Simulation summary

compound  space group  case  expt.  theory  remark  result
MnP2FeO6  R3  -  -  DFT (PBE)  -  largest single-site spin moment (m_max) 3.909 μ_B
hcp Cu  P63/mmc  -  -  GFN1-xTB (tight binding)  -  ΔE vs. BCC -19.67 meV/atom
YGaN2  P3m1  -1.2% biaxial strain in the (0001) plane  -  DFT (PBE)  -  half-trace of the in-plane stress tensor (compression negative) -1.971 GPa
Ti2Se  P-3m1  -  Ti2Se (Pnnm): volume 16.46 Å³/atom (diffraction)  SevenNet-0 (machine-learned potential)  -  average volume per atom 18 Å^3/atom
NbRuO₄  Cmmm  -  -  DFT (PBEsol)  -  net magnetic moment μ 0.0 μ_B/atom
rocksalt BaS  -  -  volume 32.58 Å³/atom (diffraction)  PW91  -  average volume per atom 33 Å^3/atom
bulk Janus 3R-MoSSe  -  ε_[112̄0] = +1%, uniaxial  -  rev-vdW-DF2  -  hole effective mass (harmonic mean over directions) 0.820 mₑ; strain energy per atom 1.039 meV/atom; σ_uniaxial (tensile > 0) 1.710 GPa
Ti₂PbBaO₆  P4/mmm  -  -  DFT (PBE)  -  average volume per atom 13 Å^3/atom
AlCoBi₂O₆  Pmm2  -  -  RPBE  not the ground state  largest single-site spin moment (m_max) 2.557 μ_B
HgMgSe₂  P3m1  -  -  MACE-MPA-0 (machine-learned potential)  -  average volume per atom 29 Å^3/atom
In₈CuAg₃  C222  ε_[100] = -2.4%, uniaxial  -  r2SCAN meta-GGA  -  mean density of states in a window of roughly ±0.4 eV centred on EF 0.341 states/eV per atom; σ_uniaxial (tensile > 0) -1.281 GPa
Mo₃TaS₅Te₃  Pm  ε_[100] = +2.4%, uniaxial  -  r²SCAN+D3(BJ)  -  lattice parameter a 5.921 angstrom; b-axis length 3.221 angstrom; length of lattice vector c 13.30 angstrom; theoretical density 6.625 g/cm3; average distance from each atom to its closest neighbor 2.498 angstrom; shortest bond length from S to its first coordination sphere 2.387 angstrom
SnZnLi₂Se₄  I4̄  ε_biax = -1% in the (001) plane  unstrained SnZnLi2Se4 (Pc): volume 24.45 Å³/atom (296 K, diffraction)  optB88-vdW  -  average volume per atom 25 Å^3/atom
Pd₂CaSi₂  I4/mmm  -  -  DFT (PBE)  -  ΔEf -0.8 eV per atom
Zn₂Mg₃O₅  C2/m  ε_biax = -0.8% in the (001) plane  -  PET-OMAD-S (machine-learned potential)  -  strain energy per atom 1.328 meV/atom; half-trace of the in-plane stress tensor (compression negative) -2.763 GPa
TaW₄  R3̄m  -  -  DFT (PBE)  -  average volume per atom 16 Å^3/atom
LiZr2NiIn  Cmmm  -  -  MACE-MPA-0 (machine-learned potential)  -  average volume per atom 19 Å^3/atom
Ta2NbAl6  C222  -  -  BLYP  -  mean density of states in a window of roughly ±0.2 eV centred on EF 0.740 states/eV per atom
cubic NbLiO₃  -  -  NbLiO3 (R3c): smallest direct gap 4.3 eV (single crystal, 298 K, direct transition)  PBE0  -  theoretical lowest direct bandgap 4.659 eV
BiTaK₂O₆  P4/mmm  -  -  MACE-MPA-0 (machine-learned potential)  without LO-TO splitting  ω_max(Γ) 690 cm-1
ScFe2BiO6  R3  -  -  DFT (PBEsol)  -  ΔEf -1.8 eV per atom
NiAsSe  Immm  -  NiAsSe (P213): volume 16.66 Å³/atom (diffraction)  DFT (PBEsol)  -  average volume per atom 18 Å^3/atom
Mn₂SeTe  P6̄m2  +1.6% equibiaxial strain in (0001), other strain components zero  -  DFT (PBE)  -  largest single-site spin moment (m_max) 3.940 μ_B; strain energy per atom 2.880 meV/atom; half-trace of the in-plane stress tensor (compression negative) 1.781 GPa
Ga3AlP4  P3m1  -  -  PW91  -  theoretical lowest direct bandgap 1.434 eV
MoW₃S₂Se₆  Pm  ε_[010] = +4.5%, uniaxial  -  PBE+D3(BJ)  -  lattice parameter a 5.564 angstrom; b-axis length 3.390 angstrom; length of lattice vector c 12.54 angstrom; theoretical density 8.322 g/cm3; average distance from each atom to its closest neighbor 2.464 angstrom; shortest bond length from Mo to its first coordination sphere 2.398 angstrom
A15 AuZr₃  -  ε_biax = -1% in the (110) plane  unstrained AuZr3 (Pm-3n): volume 20.64 Å³/atom (diffraction)  EAM (force field)  -  average volume per atom 23 Å^3/atom
CuAu-ordered InGaP2  P-4m2  -  -  RPBE  -  average volume per atom 24 Å^3/atom
Ag₆AuPd  P4/mmm  -2.4% equibiaxial strain in (001), other strain components zero  -  LAK  -  mean density of states in a window of roughly ±0.2 eV centred on EF 0.223 states/eV per atom
Ge8SSe7  Cm  -  -  rev-vdW-DF2  -  lattice parameter a 8.803 angstrom; b-axis length 7.724 angstrom; length of lattice vector c 10.96 angstrom; theoretical density 5.194 g/cm3; average distance from each atom to its closest neighbor 2.556 angstrom; lattice parameter β (conventional cell) 90.15 °
Pb4SSeTe2  P2/m  +3.6% shear strain between [100] and [010]  -  PET-MAD-S 1.6 (machine-learned potential)  -  strain energy per atom 3.085 meV/atom; shear stress 0.873 GPa
InScN₂  C2/m  -  -  DFT (PBEsol)  doubtful  hole effective mass (harmonic mean over directions) 0.603 mₑ
YMg₂CAs  P4mm  -  -  PET-OMAD-S (machine-learned potential)  without LO-TO splitting  ω_max(Γ) 624 cm-1